formula; space group; method; formation energy [eV/atom]; experiment
L12 scandium trialuminide; -; B3LYP; -0.5; formation enthalpy = -174 kJ/mol (L12 ordered cubic, 300 K)
triclinic SnAu2K2S4; P-1; r2SCAN0; -0.8; -
tetragonal lanthanum copper oxyselenide; P4/nmm; HSE06+D3; -2.3; -
α-BFO; -; r2SCAN+U; -1.5; -
cubic Ga2Au; Fm-3m; revTPSS; -0.2; -
antifluorite dirubidium oxide; -; HSEsol; -0.9; formation enthalpy = -339 kJ/mol (298 K)
Bi6Cu3S10I; Pnma; r2SCAN+rVV10, corrected for spin-orbit coupling; -0.3; -
SrMn2As2; P-3m1; r2SCANh; -1.0; -
pyrite iron disulphide; -; r2SCAN; -0.5; formation enthalpy = -178.2 kJ/mol (pyrite, 298.15 K)
cubic boron nitride; F-43m; AM05; -1.3; formation enthalpy = -266.9 kJ/mol (powder, 298.15 K, fluorine bomb calorimetry)
tetragonal gold monoiodide; P4_2/ncm; vdW-DF3-opt2; 0.0; formation enthalpy = 0 eV/atom (powder, 298.15 K, evaluated thermochemical table)
blue vitriol (CuSO4·5H2O); -; MS2; -1.0; formation enthalpy = -2279.7 kJ/mol for CuSO4(H2O)5, or -1.1251 eV/atom